First-principles data

[r2SCAN+U] CuInVO5 in P21/c: mean atoms-in-molecules (AIM) basin volume for Cu = 9.3 Å³, mean atoms-in-molecules (AIM) basin volume for In = 11.9 Å³, mean atoms-in-molecules (AIM) basin volume for V = 7.5 Å³, mean atoms-in-molecules (AIM) basin volume for O = 14.1 Å³
[r2SCAN meta-GGA] CaAu3Sn in P4/nmm: Au–Sn nearest-neighbor distance = 2.61 Å, Ca–Au nearest-neighbor distance = 3.29 Å
[r2SCAN meta-GGA] TaNi₆Zn₅ in Cmmm: Ta 5d PDOS at EF (states/eV/Ta atom) = 0.80, Ni 3d PDOS at EF (states/eV/Ni atom) = 0.41, Zn 3d PDOS at EF (states/eV/Zn atom) = 0.008
[r2SCAN meta-GGA] Al₈BC₅ in R3̄m: CIE L* = 46, CIELAB red-green coordinate a* = -1, colour coordinate b* = -12, C*ab = 12
[r2SCAN+U] Ce₄Pu₃O₁₂ in P1̄: atomic volume = 15.5 Å³/atom
[r2SCAN meta-GGA] Ti₅Fe₄In in P4/mmm: ε1 at 633 nm = 3.9, optical dielectric constant (imaginary part, 633 nm) = 20
[r2SCAN meta-GGA] YbCo₂Si₂ in I4/mmm: unscreened Drude plasma energy = 3.68 eV, lowest of the three principal unscreened plasma energies = 3.17 eV, lowest plasmon frequency = 17.61 eV, Q_LSP (−ε′/ε″) at 633 nm = 0.24, opaque-surface solar absorptance α_sol = 44 %, luminous transmittance of a 10 nm thick film = 38 %
[r2SCAN+rVV10] beta-hafnium nitride iodide: magnitude of CQ(N) = 0.705 MHz, highest N NQR frequency = 0.529 MHz, principal component of the electric field gradient at the iodine site = 18.3 ×10²¹ V/m², η of the EFG at I = 0.00, magnitude of CQ(I) = 304 MHz, highest I NQR frequency = 91.3 MHz
[r2SCAN+rVV10] BaAu₂SnS₄ in I222: second-order elastic constant C11 = 75.1 GPa, second-order elastic constant C12 = 34.8 GPa, second-order elastic constant C13 = 20.9 GPa, second-order elastic constant C22 = 40.3 GPa, second-order elastic constant C23 = 25.4 GPa, second-order elastic constant C33 = 50.3 GPa
[r2SCAN meta-GGA] Ca₂Pd₃AgSb₄ in P4̄m2: DOS at EF with SOC = 0.31 per eV per atom
[r2SCAN+rVV10] FrLaHgSe₃ in Cmcm: Hg–Se nearest-neighbor distance = 2.61 Å, La–Se nearest-neighbor distance = 3.01 Å, Fr–Se nearest-neighbor distance = 3.67 Å
[r2SCAN meta-GGA] Y₂CoRuSi₂ in P4̄m2: bulk elastic modulus = 109 GPa
[r2SCAN meta-GGA] Ba2Ni4CuSi4 in C2/m: bandwidth of hyperbolic dispersion = 0.00 eV, average imaginary part of the interband relative permittivity (800–2500 nm) = 25
[HSE06 hybrid DFT] YGaCl in P3̄m1: theoretical bandgap = 0.00 eV
[r2SCAN meta-GGA] Sc5MgZn6 in Immm: average Sc Bader charge = 1.44 e, average Mg Bader charge = 1.53 e, average Zn Bader charge = -1.45 e
[r2SCAN meta-GGA] TiNbAu₄ in P4/mmm: density of electronic states at εF = 0.68 per eV per atom
[r2SCAN meta-GGA] HgCd(SeCN)₄ in I4̄: average Hg Bader charge = 0.47 e, average Cd Bader charge = 1.40 e, average C Bader charge = 0.79 e, average N Bader charge = -1.40 e, average Se Bader charge = 0.14 e
[r2SCAN meta-GGA] Cu₂AgAu₉ in P4/mmm: average imaginary part of the interband relative permittivity (800–2500 nm) = 14
[r2SCAN meta-GGA] rock salt columbium carbide in Fm3̄m: ε1 at 633 nm = -1.9, optical dielectric constant (imaginary part, 633 nm) = 9.8
[r2SCAN meta-GGA] La5Sn2Ge in Pbam: maximum ρλ over the transport axes = 98.9 ×10⁻¹⁶ Ω m², current spin polarization = 28 %
[r2SCAN+U] Ba₅Y₈Co₄O₂₁ in I4/m: atomic volume = 14.2 Å³/atom
[r2SCAN meta-GGA] Cd2P3Cl in C2/c: atomic volume = 22.6 Å³/atom; vs lab value: Cd2P3Cl (Cc): volume 22.13 Å³/atom (diffraction)
[r2SCAN meta-GGA] FePt₄ in R3̄m: second-order elastic constant C11 = 396 GPa, second-order elastic constant C12 = 182 GPa, second-order elastic constant C13 = 175 GPa, second-order elastic constant C33 = 369 GPa, second-order elastic constant C44 = 45.8 GPa, second-order elastic constant C14 = -18.2 GPa
[r2SCAN meta-GGA] Sr3Ge2B6O16 in P-1: effective mass of electrons = 0.64 m_0